Computed values

According to HSE06+D3, hexagonal S2Zr (P6_3mc, hexagonal) (+1% uniaxial strain parallel to [11-20]) has an atomic volume of 23.6 Å^3/atom. According to PBEsol, monoclinic B2NbTaW2 (Pm, monoclinic) has an atomic volume of 13.5 Å^3/atom. According to r2SCAN, monoclinic CaMgO6ScW (Cm, monoclinic) has an atomic volume of 11.6 Å^3/atom. At the PBEsol level, rhombohedral AgLaO2 (R-3m, rhombohedral) shows an atomic volume of 18.9 Å^3/atom. According to optPBE-vdW, orthorhombic CoHO2 (Cmc2_1, orthorhombic) has an atomic volume of 8.2 Å^3/atom. In experiments on CoHO2 (P63/mmc), the volume is 7.77 Å³/atom (diffraction). According to r2SCAN, monoclinic GeSi7 (Cm, monoclinic) has an atomic volume of 20.4 Å^3/atom. At the optB88-vdW level, cubic Cu3S4Sb (P-43m, cubic) shows an atomic volume of 20.5 Å^3/atom. Experiment gives Cu3S4Sb (I-42m) a volume of 19.49 Å³/atom (diffraction). According to r2SCAN, tetragonal AsGeRu2Sr (I4mm, tetragonal) (+3% isotropic strain within the (001) plane) has an atomic volume of 19.9 Å^3/atom. According to PBEsol, HfIr2 (Cmmm) has an atomic volume of 15.7 Å^3/atom. According to LDA, rhombohedral Au3C6LiNa2 (R32, rhombohedral) has an atomic volume of 17.4 Å^3/atom. At the HSE06 level, cubic PdPtTi6 (Pm-3, cubic) (+2.25% isotropic strain within the (110) plane) shows an atomic volume of 16.1 Å^3/atom. According to PBEsol, rhombohedral C6HfSi5 (R3, rhombohedral) (-1.5% isotropic strain within the (0001) plane) has an atomic volume of 10.9 Å^3/atom. At the r²SCAN+rVV10 level, orthorhombic AlCaGaS4 (Cmcm, orthorhombic) shows an atomic volume of 22.5 Å^3/atom. According to SCAN, rhombohedral MgSe2 (R-3m, rhombohedral) (+3.6% isotropic strain within the (0001) plane) has an atomic volume of 26.0 Å^3/atom. At the HSE06 level, InGaN2 (P3m1) (at 3 GPa) shows an atomic volume of 13.2 Å^3/atom. According to SevenNet-l3i5 (machine-learned potential), Ti3Zn2NiInAl2 (Amm2) has an atomic volume of 15.8 Å^3/atom. According to r2SCAN, monoclinic KO2Rb (C2/c, monoclinic) (+0.75% uniaxial strain parallel to [001]) has an atomic volume of 20.5 Å^3/atom. At the optB88-vdW level, cubic CdPdRhZn (F-43m, cubic) shows an atomic volume of 15.6 Å^3/atom. According to r2SCAN, rhombohedral Al2CaO6Zr (R3, rhombohedral) has an atomic volume of 10.1 Å^3/atom. At the PBEsol level, monoclinic Al3InN3P (Pm, monoclinic) (-2.25% isotropic strain within the (001) plane) shows an atomic volume of 13.3 Å^3/atom. According to HSE06, monoclinic Cu2In (C2/c, monoclinic) (+1.2% isotropic strain within the (010) plane) has an atomic volume of 15.4 Å^3/atom. According to r²SCAN+D3(BJ), monoclinic Br3ClGe2Y4 (Cm, monoclinic) has an atomic volume of 28.3 Å^3/atom. At the HSE06 level, tetragonal AuCaGe2Li (I-4m2, tetragonal) shows an atomic volume of 19.4 Å^3/atom. At the LDA level, Re3Ga (Fm-3m) shows an atomic volume of 14.2 Å^3/atom. According to PBEsol, tetragonal Al3CoPt2 (P4/mmm, tetragonal) has an atomic volume of 13.3 Å^3/atom. At the PBEsol level, ideal beta-cristobalite GeO2 shows an atomic volume of 20.9 Å^3/atom. When GeO2 (P42/mnm) is measured, the volume is 9.20 Å³/atom (diffraction). According to PET-OMat-S (machine-learned potential), trigonal LuN2Sc (P3m1, trigonal) has an atomic volume of 12.5 Å^3/atom. At the LDA level, BaSr3Cl4Br4 (I4mm) shows an atomic volume of 29.6 Å^3/atom. At the PET-MAD-S 1.6+D3(BJ) (machine-learned potential) level, orthorhombic Li2NaRh3Sn3Zr3 (Imm2, orthorhombic) (at 9 gigapascals) shows an atomic volume of 15.9 Å^3/atom. According to LDA, monoclinic AlGaS2 (Cm, monoclinic) has an atomic volume of 20.9 Å^3/atom. According to PET-OMat-S+D3(BJ) (machine-learned potential), rhombohedral Hg8S3Se5 (R3m, rhombohedral) has an atomic volume of 28.1 Å^3/atom. According to HSE06, InGa3PSb3 (Pmm2) has an atomic volume of 28.0 Å^3/atom.